Calculated properties

Ca2BiTaO6 (space group I4/m) was studied in DFT-PBE (remark: doubtful: it includes the strain energy of another functional's geometry), where its E_form equals -2.42 eV/atom.

MgZn3O4 (space group Amm2) was studied in PW91, where its calculated energy gap equals 1.35 eV. In the lab, MgZn3O4 (alloy, P63mc) shows a band gap of 3.83 eV (film, optical absorption).

Within DFT (LDA), monoclinic Al1 As1 Ga5 P5 (space group Cm, No. 8) (remark: doubtful) is found to have a me* of 0.24 m_e.

Within DFT (LDA), monoclinic Ag1 Bi1 O2 (space group C2/m, No. 12) (uniaxially strained by +2.4% along [001]) is found to have a calculated direct band gap of 1.672 eV.

hexagonal ZnTe (space group P6₃mc, No. 186) was studied in SCAN, where its calculated direct band gap equals 1.681 eV. Experiment gives ZnTe (P63mc) a band gap of 2.3 eV (nanostructure, micro-photoluminescence of single nanowires at room temperature).

Within DFT (r2SCAN), tetragonal ordered Cd₀.₂Mg₀.₈O (space group I-4m2, No. 119) (-0.8% biaxial strain parallel to (001)) is found to have a mean atomic volume of 12.6 A^3/atom.

Within DFT-PBEsol, trigonal ordered LiCl₀.₅I₀.₅ (space group P3m1, No. 156) is found to have a mean atomic volume of 25.7 A^3/atom.

trigonal C1 Hf3 N2 (space group P-3m1, No. 164) was studied in MACE-MPA-0 (machine-learned potential), where its mean atomic volume equals 11.9 A^3/atom.

Within PET-OMat-S (machine-learned potential), Fe6Co6PtNi (space group P4mm) is found to have a lowest Γ-point phonon frequency excluding acoustic modes (imaginary reported as negative) of 53.80 cm^-1.

Sc2InGaY2N6 (space group C2) was studied in DFT-PBEsol, where its me* equals 0.41 m_e.

tetragonal S2 Sn1 (space group I-42d, No. 122) was studied in DFT-PBEsol, where its C13 equals 17.05 GPa, its C33 equals 29.99 GPa, its C44 equals 14.98 GPa, its polycrystalline P-wave velocity equals 2.440 km/s, its shear sound speed (polycrystalline) equals 1.401 km/s and its Debye characteristic temperature from elastic data equals 153.4 K.

Within PBE+D3(BJ), hexagonal Sb1 Se4 V1 (space group P-6m2, No. 187) (+1% biaxial strain parallel to (11-20)) is found to have an ε⊥ (normal to the (11-20) plane) of -0.422 %.